How well do first-principles methods describe tetragonal KAlF4 (P4/mbm)?

Volume: expt.: 13.06 Å³/atom (diffraction); 13.05 Å³/atom (diffraction); 13.04 Å³/atom (diffraction); 13.06 Å³/atom (diffraction) | calculated: DFT (PBE) 13.81 Å³/atom